r2SCAN predicts that Pb4FeRuTa2O12 (I4/mmm) has a volume of 12.9 Å³/atom. MACE-MPA-0 (machine-learned potential) predicts that Pd<sub>5</sub>NiGe<sub>3</sub> (Amm2, no. 38) (+1.2% uniaxial strain parallel to [010]) has a volume of 15.0 Å³/atom. PBEsol+D3(BJ) predicts that Li<sub>6</sub>O<sub>2</sub>ClBr (P4/mmm, no. 123) (+3.6% uniaxial strain parallel to [001]) has a volume of 11.6 Å³/atom. r2SCAN predicts that NaLaZr<sub>2</sub>O<sub>6</sub> (Pmma, no. 51) (Pmma configuration, 33% heteroatomic pairs) has a volume of 13.5 Å³/atom. Measurements on NiTa2 (I4/mcm) find a volume of 15.55 Å³/atom (diffraction). PBEsol predicts that NiTa<sub>2</sub> (Fm-3m, no. 225) has a volume of 16.9 Å³/atom. MEAM (force field) gives L12 PtNi<sub>3</sub> (at a pressure of 6 GPa) a volume of 11.6 Å³/atom. SevenNet-0 (machine-learned potential) gives CdIn<sub>4</sub>As<sub>4</sub>S (R3m, no. 160) a volume of 29.0 Å³/atom. PBE gives CsLaNi<sub>4</sub>As<sub>4</sub> (C2/m, no. 12) a volume of 20.0 Å³/atom. In the lab, SiSe2 (Ibam) shows a volume of 28.25 Å³/atom (diffraction). PBE gives SiSe<sub>2</sub> (I-42d, no. 122) a volume of 27.5 Å³/atom. LDA gives LiMoPO<sub>5</sub> (Pnma, no. 62) (biaxially strained by +1% in the (100) plane) a volume of 10.9 Å³/atom. GFN1-xTB (tight binding) predicts that ZrTi<sub>5</sub>N<sub>6</sub> (C2/m, no. 12) has a volume of 9.3 Å³/atom. SevenNet-0 (machine-learned potential) predicts that MoCr<sub>3</sub>O<sub>8</sub> (Cmmm, no. 65) (at a pressure of 6 GPa) has a volume of 10.3 Å³/atom.